First-principles data

According to HSE06, Cd7S3SeTe3 (R3m) has an average volume per atom of 30 A^3/atom.
At the vdW-DF3-opt2 level, Cu2O (P43212) shows a calculated bandgap energy of 0.0 eV. Experiment gives Cu2O (cuprite, Pn-3m) a band gap of 2.17 eV (single crystal, 1.2 K, optical absorption).
At the PBEsol level, rhombohedral HfZnSc2O6 (R3) shows an average volume per atom of 12 A^3/atom.
According to vdW-DF-C09, trigonal Ga2B4As3Sb3 (P3m1) (+2% (0001) biaxial strain) (remark: doubtful: the gap is so narrow that the bands may be crossed or inverted) has a calculated lowest direct bandgap of 0.120 eV.
According to HISS, rhombohedral Sc2SiTe (R3m) (using the Sc2GeTe cell parameters) has a calculated bandgap energy of 0.0 eV.
At the LDA level, rhombohedral AlZnSbTe (R3m) shows a directional harmonic mean hole mass ⟨1/m_h*⟩⁻¹ of 0.166 m₀.
According to PET-OMAD-S (machine-learned potential), orthorhombic GaAl2YN4 (Pmm2) has an average volume per atom of 12 A^3/atom.
At the LDA level, cubic Al3BN4 (P-43m) shows an average volume per atom of 9 A^3/atom.
At the LDA level, orthorhombic SnCu2S3 (Imm2) (external pressure of 12 GPa) (remark: without LO-TO splitting) shows a highest phonon wavenumber at q = 0 (without LO–TO splitting) of 413 1/cm.
According to MS2, Zn3GaN4 (P-43m) (remark: doubtful: it includes the strain energy of another functional's geometry) has a formation enthalpy of 0.4 eV per atom.
According to N12, K2O (P42/mnm) (remark: doubtful) has an ε(0) of 10. Measurements on K2O (Fm-3m) find a static permittivity of 16 (at 450 MHz).
At the evGW0@r2SCAN level, monoclinic Sc2Sr2O5 (C2/m) (external pressure of 2.5 GPa) shows a calculated lowest direct bandgap of 5.712 eV.